Calculated properties

formula & symmetry & case & expt. & functional & result \\
\hline
orthorhombic InGeTe2 & Imma, orthorhombic & - & - & r²SCAN & theoretical density 6.463 g/cm^3; average nearest-neighbor distance 3.019 Å; unit cell dimension a 8.623 Å; b-axis lattice constant 12.18 Å; unit-cell parameter c 8.662 Å \\
O3-NaCoO2 & - & - & a = 2.886, c = 15.587 Å (O3-type layered, 300 K, hexagonal setting, synchrotron powder XRD) & GGA-PBEsol & theoretical density 5.099 g/cm^3; average nearest-neighbor distance 2.023 Å; unit cell dimension a 2.891 Å; unit-cell parameter c 15.38 Å; average nearest-neighbor distance at the 6-coordinate Na site 2.314 Å \\
Sc8AsP5Se2 & Immm & - & - & r²SCAN & theoretical density 4.007 g/cm^3; average nearest-neighbor distance 2.655 Å; unit cell dimension a 7.590 Å; b-axis lattice constant 7.603 Å; unit-cell parameter c 10.73 Å; average nearest-neighbor distance at the 6-coordinate Se site 2.735 Å \\
rhombohedral Mg3ZnSe2Te2 & R3m, rhombohedral & - & - & GGA-PBEsol & theoretical density 4.041 g/cm^3; average nearest-neighbor distance 2.599 Å; unit cell dimension a 4.309 Å; unit-cell parameter c 42.28 Å; average nearest-neighbor distance at the 4-coordinate Mg site 2.645 Å \\
orthorhombic TaRu2Al6 & Fmmm, orthorhombic & - & - & GGA-PBEsol & theoretical density 6.846 g/cm^3; average nearest-neighbor distance 2.611 Å; unit cell dimension a 4.541 Å; b-axis lattice constant 8.599 Å; unit-cell parameter c 13.54 Å; average nearest-neighbor distance at the 14-coordinate Ta site 2.857 Å \\
orthorhombic MnCo2Pd4Pt & Fmm2, orthorhombic & - & - & r²SCAN & theoretical density 11.58 g/cm^3; average nearest-neighbor distance 2.681 Å; unit cell dimension a 5.445 Å; b-axis lattice constant 8.874 Å; unit-cell parameter c 9.418 Å; average nearest-neighbor distance at the 12-coordinate Pd site 2.723 Å \\
monoclinic Sc2SSeTe & Pm, monoclinic & - & - & r²SCAN+D3(BJ) & theoretical density 4.392 g/cm^3; average nearest-neighbor distance 2.639 Å; unit cell dimension a 6.693 Å; b-axis lattice constant 3.873 Å; unit-cell parameter c 9.762 Å; β (conventional cell) 100.9 degrees \\
ZnHgV2O7 & C2/m & C2 order with 67% unlike pairs & - & r²SCAN & theoretical density 5.443 g/cm^3; average nearest-neighbor distance 1.786 Å; unit cell dimension a 10.71 Å; b-axis lattice constant 8.732 Å; unit-cell parameter c 6.917 Å; β (conventional cell) 115.1 degrees \\
monoclinic Li3MgPd4Zn4 & Cm, monoclinic & - & - & r²SCAN & theoretical density 7.221 g/cm^3; average nearest-neighbor distance 2.644 Å; unit cell dimension a 5.673 Å; b-axis lattice constant 8.670 Å; unit-cell parameter c 6.996 Å; β (conventional cell) 101.8 degrees \\
cubic HfAlIr2 & Fm-3m, cubic & - & - & r²SCAN & theoretical density 15.64 g/cm^3; average nearest-neighbor distance 2.730 Å; unit cell dimension a 6.304 Å; average nearest-neighbor distance at the 8-coordinate Al site 2.730 Å \\
Sc4SiS4 & Cc & - & - & r²SCAN & theoretical density 3.167 g/cm^3; average nearest-neighbor distance 2.494 Å; unit cell dimension a 12.48 Å; b-axis lattice constant 8.357 Å; unit-cell parameter c 6.943 Å; β (conventional cell) 103.2 degrees \\
IrAuCd2In2 & P4/mmm & - & - & r²SCAN & theoretical density 10.45 g/cm^3; average nearest-neighbor distance 2.754 Å; unit cell dimension a 4.522 Å; unit-cell parameter c 26.23 Å; average nearest-neighbor distance at the 8-coordinate Ir site 2.742 Å \\
orthorhombic NbRu4Al3 & Cmmm, orthorhombic & - & - & r²SCAN & theoretical density 8.627 g/cm^3; average nearest-neighbor distance 2.614 Å \\
tetragonal TaRh6Ga & P4/mmm, tetragonal & - & - & r²SCAN & theoretical density 12.71 g/cm^3; average nearest-neighbor distance 2.708 Å; unit cell dimension a 5.453 Å; unit-cell parameter c 3.813 Å; average nearest-neighbor distance at the 12-coordinate Ta site 2.721 Å \\
triclinic Ag4Zn2Si2SeSTe6 & P1, triclinic & - & - & GGA-PBEsol & theoretical density 5.718 g/cm^3; average nearest-neighbor distance 2.465 Å; unit cell dimension a 7.344 Å; b-axis lattice constant 7.381 Å; unit-cell parameter c 8.461 Å; average nearest-neighbor distance at the 4-coordinate Zn site 2.625 Å \\
rhombohedral Ge7S5Se2 & R-3m, rhombohedral & - & - & r²SCAN & theoretical density 4.835 g/cm^3; average nearest-neighbor distance 2.717 Å; unit cell dimension a 3.858 Å; unit-cell parameter c 66.10 Å; average nearest-neighbor distance at the 6-coordinate Ge site 2.727 Å \\
orthorhombic Mn2B3 & Cmcm, orthorhombic & AFM, alternating (001) planes & - & GGA-PBEsol & theoretical density 6.239 g/cm^3; average nearest-neighbor distance 1.889 Å \\
orthorhombic SrMnNiGe2 & F222, orthorhombic & F222-type ordering & - & r²SCAN & theoretical density 6.079 g/cm^3; average nearest-neighbor distance 2.584 Å; unit cell dimension a 5.942 Å; b-axis lattice constant 10.59 Å; unit-cell parameter c 18.05 Å \\
monoclinic Lu6TeSSe & Cm, monoclinic & - & - & GGA-PBEsol & theoretical density 10.04 g/cm^3; average nearest-neighbor distance 2.819 Å; unit cell dimension a 11.95 Å; b-axis lattice constant 3.748 Å; unit-cell parameter c 9.543 Å; β (conventional cell) 94.19 degrees \\
monoclinic MgWSe4 & P2/c, monoclinic & - & - & r²SCAN & theoretical density 6.123 g/cm^3; average nearest-neighbor distance 2.459 Å; unit cell dimension a 5.928 Å; b-axis lattice constant 7.591 Å; unit-cell parameter c 6.317 Å; β (conventional cell) 90.64 degrees \\
cubic Mg6GeO8 & Fm-3m, cubic & +0.8% isotropic strain within the (001) plane & - & HSE & theoretical density 3.871 g/cm^3; average nearest-neighbor distance 2.002 Å; d_min(Mg–first shell) 2.083 Å; maximum first-shell bond length around magnesium 2.121 Å; out-of-plane strain ε⊥ for the (001) orientation -0.537 % \\
PdAuAg2Bi6 & P2 & - & - & r²SCAN & theoretical density 11.06 g/cm^3; average nearest-neighbor distance 2.879 Å; unit cell dimension a 6.438 Å; b-axis lattice constant 6.737 Å; unit-cell parameter c 6.812 Å; β (conventional cell) 115.7 degrees \\
rhombohedral ZnMoO3 & R-3, rhombohedral & - & - & GGA-PBEsol & theoretical density 6.576 g/cm^3; average nearest-neighbor distance 1.984 Å; unit cell dimension a 4.894 Å; unit-cell parameter c 15.29 Å; average nearest-neighbor distance at the 6-coordinate Mo site 2.030 Å \\
orthorhombic GaN & Fmm2, orthorhombic & - & GaN (wurtzite, P63mc): density 6.095 g/cm³ (300 K) & rVV10 & theoretical density 4.812 g/cm^3; average nearest-neighbor distance 1.869 Å; unit cell dimension a 3.283 Å; unit-cell parameter c 5.534 Å; average nearest-neighbor distance at the 3-coordinate Ga site 1.870 Å \\
trigonal In3Al3Sb4As2 & P3m1, trigonal & - & - & r²SCAN & theoretical density 4.901 g/cm^3; average nearest-neighbor distance 2.623 Å; unit cell dimension a 4.392 Å; unit-cell parameter c 21.54 Å; average nearest-neighbor distance at the 4-coordinate Sb site 2.739 Å \\
tetragonal AgCuMgSiSe4 & I-4, tetragonal & - & - & HSE & theoretical density 4.732 g/cm^3; average nearest-neighbor distance 2.392 Å; unit cell dimension a 5.763 Å; unit-cell parameter c 11.40 Å; average nearest-neighbor distance at the 4-coordinate Mg site 2.614 Å \\
orthorhombic Y2ScIrIn3Sn2 & Amm2, orthorhombic & - & - & r²SCAN & theoretical density 7.839 g/cm^3; average nearest-neighbor distance 2.851 Å; unit cell dimension a 4.357 Å; b-axis lattice constant 12.81 Å; unit-cell parameter c 7.569 Å; average distance from the In site to the atoms in its nearest-neighbour shell 3.113 Å \\
MoCr4In & F-43m & - & - & r²SCAN & theoretical density 8.644 g/cm^3; average nearest-neighbor distance 2.557 Å; unit cell dimension a 6.852 Å; average nearest-neighbor distance at the 16-coordinate In site 2.873 Å \\
tetragonal CoAg2 & I4/mmm, tetragonal & - & - & GGA-PBEsol & theoretical density 10.37 g/cm^3; average nearest-neighbor distance 2.691 Å; unit cell dimension a 2.721 Å; unit-cell parameter c 11.88 Å; average nearest-neighbor distance at the 12-coordinate Ag site 2.773 Å \\
tetragonal Pb5Bi2OSe & P4/mmm, tetragonal & - & - & r²SCAN & theoretical density 9.501 g/cm^3; average nearest-neighbor distance 2.850 Å; unit cell dimension a 4.856 Å; unit-cell parameter c 11.48 Å; average distance from the Pb site to the atoms in its nearest-neighbour shell 2.963 Å \\
orthorhombic HfTi2Pd4Sb4 & Ama2, orthorhombic & - & - & HSE & theoretical density 8.402 g/cm^3; average nearest-neighbor distance 2.623 Å; unit cell dimension a 8.770 Å; b-axis lattice constant 8.767 Å; unit-cell parameter c 12.21 Å; average nearest-neighbor distance at the 7-coordinate Pd site 2.658 Å \\
cubic PuB12 & Fm-3m, cubic & uniaxial strain ∥ [001]: +2% & unstrained PuB12 (fcc, Fm-3m): density 5.842 g/cm³ & GGA-PBEsol & theoretical density 6.009 g/cm^3; average nearest-neighbor distance 1.785 Å; d_min(B–first shell) 1.703 Å; maximum first-shell bond length around boron 1.785 Å; mean ε_trans -0.362 % \\